KO4Cl (space group F-43m, #216)
functional: PET-OMat-S+D3(BJ) (machine-learned potential)
cell volume per atom: 17.6 Å³ per atom
lab value: volume 17.37 Å³/atom (diffraction)

HfTi3N4 (space group Cmmm), +1% biaxial strain in the (001) plane
functional: AM05
DOS near EF (about ±0.2 eV): 0.431 states/eV per atom

fluorite CaF2
functional: DFT-PBEsol
calculated smallest valence-to-conduction band gap at the same k-point: 7.435 eV
lab value: smallest direct gap 12.1 eV (far-UV reflectance)

ScInO3 (space group R-3, #148)
functional: WC
cell volume per atom: 12.3 Å³ per atom

Zr2N (space group P42/mnm), on the lattice of Ti2N
functional: DFT-PBEsol
calculated electronic band gap: 0.00 eV

TiVO3 (space group R-3, #148), (11-20) biaxial strain, ε = +1%
functional: PET-OMat-S (machine-learned potential)
cell volume per atom: 11.1 Å³ per atom

BaZrTi2O7 (space group Imma)
functional: DFT (LDA)
cell volume per atom: 11.8 Å³ per atom

GeSi2 (space group Cm, #8), uniaxial strain ε = +1.6% along [010]
functional: PET-OMat-S (machine-learned potential)
energy relative to the unstrained structure: 2.148 meV atom⁻¹
uniaxial stress σ (positive in tension): 1.843 GPa